Computed values

## trigonal Tl₂Bi₂MgTe₅ (P3m1)
DFT-HSE06 results
calculated band gap: 1.03 eV

## orthorhombic Li₂B₂Se₅ (Cmcm)
DFT-r2SCAN results
calculated band gap: 2.10 eV

## monoclinic PbHgP₂Se₆ (Pc)
DFT-HSE06 results
calculated band gap: 2.04 eV

## YPaPt4 (Cmcm)
DFT-r2SCAN results
calculated band gap: 0.00 eV

## tetragonal Na₂SrSbH (P4₂/mmc)
DFT-HSE06 results
calculated band gap: 0.82 eV

## hexagonal PrPtSb (P6₃mc)
r2SCAN+rVV10 results
remark: 4f levels left out
calculated band gap: 0.00 eV

## rhombohedral TlIO₃ (R3m)
DFT-HSE06 results
calculated band gap: 3.80 eV

## Cs2(NO3)F (Cm)
DFT-HSE06 results
calculated band gap: 5.50 eV

## cubic BaSn₃ (Pm3̄m)
DFT-PBE results
calculated band gap: 0.00 eV
expt.: BaSn3 (P63/mmc): band gap 0 eV (metallic, no gap)

## RbAsSe2 (Cc)
DD-r2SCANH with spin-orbit coupling results
calculated band gap: 3.31 eV

## monoclinic Rb₃Lu₂(AsO₄)₃ (C2/c)
DFT-r2SCAN results
calculated band gap: 4.76 eV

## hexagonal LiPt₂Cu (P6₃/mmc)
DFT-r2SCAN results
calculated band gap: 0.00 eV

## monoclinic Pb₂V₂O₇ (C2/c)
G0W0 with spin-orbit coupling results
calculated band gap: 4.30 eV

## rhombohedral BaAl₂Ge₂O₈ (R3̄)
DFT-r2SCAN results
calculated band gap: 4.54 eV

## NiAsP (Cc)
DFT-HSE06 results
calculated band gap: 1.24 eV

## orthorhombic HgZn₃Se₄ (Pmm2)
DFT-HSE06 results
calculated band gap: 1.45 eV